[PBEsol] NbZr₂CN₂ (I4mm, No. 107) (remark: without LO-TO splitting): highest optical phonon frequency at Γ = 605 cm^-1
[PBEsol] MgCdSe₂ (P4̄m2, No. 115) (remark: without LO-TO splitting): highest optical phonon frequency at Γ = 280 cm^-1
[PET-OMat-S (machine-learned potential)] TiGa₂ (P6/mmm, No. 191) (remark: without LO-TO splitting): highest optical phonon frequency at Γ = 220 cm^-1
[PBEsol] LiZnP (F-43m), -1.5% uniaxial strain along [111] (remark: without LO-TO splitting): highest optical phonon frequency at Γ = 396 cm^-1; vs observed: unstrained LiZnP (F-43m): highest zone-centre phonon = 363 cm⁻¹ (Raman scattering)
[PBEsol] half-Heusler TiCoSb (F-43m), -1.2% biaxial strain in the (001) plane (remark: without LO-TO splitting): highest optical phonon frequency at Γ = 275 cm^-1; vs observed: unstrained TiCoSb (half-Heusler, F-43m): highest zone-centre phonon = 264 cm⁻¹ (300 K, Raman spectroscopy)
[PBEsol] InGaSb₂ (P4/mmm, No. 123) (remark: without LO-TO splitting): highest optical phonon frequency at Γ = 160 cm^-1
[PBEsol] GaAl2P3 (I-4m2), +1.6% uniaxial strain along [001] (remark: without LO-TO splitting): highest optical phonon frequency at Γ = 449 cm^-1
[PBEsol] NaCl-type barium selenide, uniaxial strain ε = -2% along [111] (remark: without LO-TO splitting): highest optical phonon frequency at Γ = 110 cm^-1; vs observed: unstrained BaSe (Fm-3m): highest zone-centre phonon = 100 cm⁻¹ (infrared reflection TO mode)